Within DFT (PBEsol), ω-Ti is found to have a unit-cell parameter a of 4.507 Å, a unit cell dimension c of 2.796 Å, a mass density of 4.850 g cm⁻³, a mean nearest-neighbour distance of 2.666 Å, a d_min(Ti–first shell) of 2.602 Å and a maximum first-shell Ti–neighbour separation r_max of 2.954 Å. As measured, it has a = 4.613, c = 2.825 Å (5.7 K, X-ray diffraction). As measured, Ti (α, hexagonal close-packed, P63/mmc) has a density of 4.51 g/cm³ (298 K).
antifluorite K2PtCl6 was studied in DFT (r2SCAN), where its unit-cell parameter a equals 9.783 Å, its mass density equals 3.447 g cm⁻³ and its mean nearest-neighbour distance equals 2.581 Å. As measured, it has a = 9.73 Å (K2PtCl6 type) and a density of 3.474 g/cm³.
Within DFT (PBEsol), NbFeSb [F-43m] (at 6 GPa) is found to have a unit-cell parameter a of 5.828 Å, a mass density of 9.075 g cm⁻³, a mean nearest-neighbour distance of 2.524 Å, a d_min(Sb–first shell) of 2.524 Å, a maximum first-shell Sb–neighbour separation r_max of 2.524 Å and a (V − V0)/V0 of -2.989 %. As measured, NbFeSb (half-Heusler, F-43m) at ambient pressure has a = 5.95 Å.
Within DFT (PBEsol), zinc-blende BP [F-43m] (at 3 GPa) is found to have a unit-cell parameter a of 4.495 Å, a mass density of 3.055 g cm⁻³, a mean nearest-neighbour distance of 1.947 Å, a d_min(B–first shell) of 1.947 Å, a maximum first-shell B–neighbour separation r_max of 1.947 Å and a (V − V0)/V0 of -1.702 %. Experimentally, BP (F-43m) at ambient pressure has a = 4.538 Å. Experimentally, BP (sphalerite, F-43m) at ambient pressure has a density of 2.9 g/cm³ (low-temperature form).
delta-AuSn [P63/mmc] was studied in DFT (PBEsol), where its unit-cell parameter a equals 4.336 Å, its unit cell dimension c equals 5.534 Å, its mass density equals 11.63 g cm⁻³ and its mean nearest-neighbour distance equals 2.814 Å. As measured, AuSn (P63/mmc) has a = 4.323, c = 5.517 Å (δ) and a density of 11.6 g/cm³ (NiAs type).
Within DFT (r2SCAN), cubic Li3Sb (P = 4.5 GPa) is found to have a unit-cell parameter a of 6.298 Å, a mass density of 3.791 g cm⁻³, a mean nearest-neighbour distance of 2.727 Å, a d_min(Li–first shell) of 2.727 Å, a maximum first-shell Li–neighbour separation r_max of 2.727 Å and a (V − V0)/V0 of -10.36 %. Experiment gives Li3Sb (β, Fm-3m) at ambient pressure a density of 3.34 g/cm³ (X-ray density). Experiment gives Li3Sb (β, cubic, Fm-3m) at ambient pressure a = 6.56 Å.
rock-salt KBr was studied in DFT (PBEsol), where its unit-cell parameter a equals 6.556 Å, its mass density equals 2.805 g cm⁻³, its mean nearest-neighbour distance equals 3.278 Å and its mean separation ⟨d⟩ between potassium and its 6 closest neighbors equals 3.278 Å. When KBr (Fm-3m) is measured, a = 6.6 Å (NaCl type, 298 K) and the density is 2.7 g/cm³ (298 K).
AlB2-type TaB2 was studied in DFT (PBEsol), where its unit-cell parameter a equals 3.087 Å, its unit cell dimension c equals 3.281 Å, its mass density equals 12.42 g cm⁻³ and its mean nearest-neighbour distance equals 1.996 Å. In experiments on it, a = 3.078, c = 3.265 Å (AlB2 type) and the density is 12.6 g/cm³ (AlB2 type, X-ray).
Within DFT (PBEsol), Al1 B1 N1 P1 [P3m1] is found to have a unit-cell parameter a of 3.159 Å, a unit cell dimension c of 5.310 Å, a mass density of 2.995 g cm⁻³, a mean nearest-neighbour distance of 1.767 Å, a d_min(N–first shell) of 1.592 Å and a maximum first-shell N–neighbour separation r_max of 1.592 Å.
Ca1 Mg2 Sb2 [P-3m1] was studied in DFT (PBEsol), where its unit-cell parameter a equals 4.643 Å, its unit cell dimension c equals 7.460 Å, its mass density equals 3.960 g cm⁻³, its mean nearest-neighbour distance equals 2.920 Å, its d_min(Mg–first shell) equals 2.843 Å and its maximum first-shell Mg–neighbour separation r_max equals 2.912 Å. When it is measured, a = 4.649, c = 7.561 Å (polycrystal, powder X-ray diffraction) and the density is 3.95 g/cm³ (Al2CaSi2 type, direct density measurement).
ordered Ge0.5Si0.5C [R3m] ((0001)-plane biaxial strain: +1%) was studied in DFT (PBEsol), where its unit-cell parameter a equals 3.179 Å, its unit cell dimension c equals 16.12 Å, its mass density equals 4.405 g cm⁻³, its mean nearest-neighbour distance equals 1.772 Å, its d_min(Si–first shell) equals 1.944 Å and its maximum first-shell Si–neighbour separation r_max equals 1.944 Å.
delafossite CuInO2 was studied in DFT (PBEsol), where its unit-cell parameter a equals 3.310 Å, its unit cell dimension c equals 17.31 Å, its mass density equals 6.380 g cm⁻³ and its mean nearest-neighbour distance equals 1.915 Å. Experimentally, CuInO2 (R-3m) has a = 3.292, c = 17.388 Å (delafossite).